Computed values

Ti2WRu4Co (C2/m, #12) by PET-OMat-S (machine-learned potential) -> volume 14.3 Å³ per atom
GeH4 (I-43m), at 1 GPa by r2SCAN+D3(BJ) -> volume 12.3 Å³ per atom
HfB12 (Fm-3m, #225) by PBEsol -> volume 7.6 Å³ per atom
C10H18Br2N4S2Sn (P-1, #2) by PET-OMAD-S+D3(BJ) (machine-learned potential) -> volume 10.6 Å³ per atom; vs lab value: volume = 11.75 Å³/atom (293 K, diffraction)
CoCuO4 (I41md, #109), at 12 GPa by PBEsol -> volume 8.5 Å³ per atom
cubic K3ScF6 by LDA -> volume 16.6 Å³ per atom
Al3B3N5Sb (Cm, #8) by LDA -> volume 14.4 Å³ per atom
L10 CoNi, started as Cmmm by MEAM (force field) -> volume 11.0 Å³ per atom
COS (R3m, #160), at 3 GPa by r2SCAN+D3(BJ) -> volume 16.8 Å³ per atom
Y2ScZn6Al6 (Fmmm, #69), -1.2% uniaxial strain along [001] by r2SCAN+rVV10 -> volume 17.5 Å³ per atom
ZrCrIr6 (P4/mmm, #123) by HSE06 (remark: doubtful) -> volume 14.6 Å³ per atom
PrPtPdAl (P63mc, #186) by PBEsol -> volume 19.1 Å³ per atom
UPS (I4/mmm, #139) by N12 -> volume 17.6 Å³ per atom; vs lab value: UPS (P4/nmm): volume = 19.34 Å³/atom (diffraction)
CdZn3Te4 (I-42m, #121) by PET-OMat-S (machine-learned potential) -> volume 31.1 Å³ per atom
Sr2TiOsO6 (Fm-3m, #225) by PBEsol -> volume 11.9 Å³ per atom
In4NPAs2 (P3m1, #156), at 2 GPa by r2SCAN -> volume 23.7 Å³ per atom
Cu4In4Se7S (Imm2, #44), -3.6% uniaxial strain along [010] by PET-OMAD-S (machine-learned potential) -> volume 23.4 Å³ per atom
TaW7 (P4/mmm, #123) by PBEsol -> volume 15.9 Å³ per atom
Y3Pd3CdIn2 (Amm2, #38) by r2SCAN -> volume 21.8 Å³ per atom
Ni3Fe (P63/mmc) by r2SCAN-L -> volume 10.9 Å³ per atom; vs lab value: Ni3Fe (Pm-3m): volume = 11.14 Å³/atom (diffraction)
La2AsBi (P4/mmm, #123) by LDA -> volume 31.2 Å³ per atom
MgTaPdAu (P4mm, #99) by r2SCAN -> volume 16.6 Å³ per atom
C6H8N10O10 (P-1, #2), at 6 GPa by rVV10 -> volume 8.4 Å³ per atom; vs lab value: C6H8N10O10 (P-1) at ambient pressure: volume = 10.11 Å³/atom (173 K, diffraction)
EuHgSnSe4 (Ama2, #40) by PBE+U -> volume 30.4 Å³ per atom